## Zn4TeSe3 [R3m]
HSEsol results
computed smallest valence-to-conduction band gap at the same k-point: 1.431 eV

## α-tin monoxide, +2.4% biaxial strain parallel to (001)
AM05+SOC results
computed smallest valence-to-conduction band gap at the same k-point: 1.839 eV
lab value: unstrained SnO (P4/nmm): smallest direct gap = 2.27 eV

## vaterite calcium carbonate (Ama2 model), at a pressure of 5 GPa
GW (G0W0@PBE) results
computed smallest valence-to-conduction band gap at the same k-point: 8.275 eV

## antifluorite lithium selenide [No. 225], +1.5% (110) biaxial strain, out-of-plane dimension fixed
DFT (PBEsol) results
computed smallest valence-to-conduction band gap at the same k-point: 3.190 eV

## Y₂MgZrO₆ [No. 14], constrained to the Y₂CdZrO₆ lattice
DFT (PBEsol) results
computed smallest valence-to-conduction band gap at the same k-point: 3.446 eV

## sodium lanthanum titanate (NaLaTi₂O₆) [No. 123], constrained to the NaLaHf₂O₆ lattice
WC results
computed smallest valence-to-conduction band gap at the same k-point: 1.885 eV

## WMoSe₂Te₂ [No. 187], +1% (0001) biaxial strain, out-of-plane dimension fixed
HSE06@PBE results
remark: doubtful: the step to a band edge, which was taken from another method's bands, may not hold here
computed smallest valence-to-conduction band gap at the same k-point: 0.863 eV

## Mg₈S₅Se₃ [No. 156]
PBE+D3(BJ) results
computed smallest valence-to-conduction band gap at the same k-point: 2.732 eV

## Hf₂TiSiO₈ [No. 119]
GW (G0W0@PBE) results
computed smallest valence-to-conduction band gap at the same k-point: 6.115 eV

## B1 zinc oxide
GW (G0W0@PBE) results
computed smallest valence-to-conduction band gap at the same k-point: 2.955 eV
lab value: ZnO (P63mc): band gap = 3.37 eV (300 K)

## GaS, sheet, +1% uniaxial strain in its plane, at right angles to a shortest lattice vector, other dimensions held
HSE06@PBE results
computed smallest valence-to-conduction band gap at the same k-point: 3.196 eV

## Li2AgH3 [C2/m]
HSE06@PBE results
computed smallest valence-to-conduction band gap at the same k-point: 1.844 eV

## In₃GaP₄ [No. 115], -1.6% biaxial strain parallel to (001)
DFT (PBE) results
computed smallest valence-to-conduction band gap at the same k-point: 0.610 eV
lab value: In0.75Ga0.25P (P63mc): band gap = 1.6 eV (nanostructure, 10 K, photoluminescence assigned to band-to-band emission)

## ScIn₃O₆ [No. 146]
DFT (PBE) results
computed smallest valence-to-conduction band gap at the same k-point: 2.335 eV

## Al2SeS, sheet
DFT (PBE) results
computed smallest valence-to-conduction band gap at the same k-point: 2.686 eV

## In₄P₃As [No. 8]
HSE06@PBE results
computed smallest valence-to-conduction band gap at the same k-point: 1.020 eV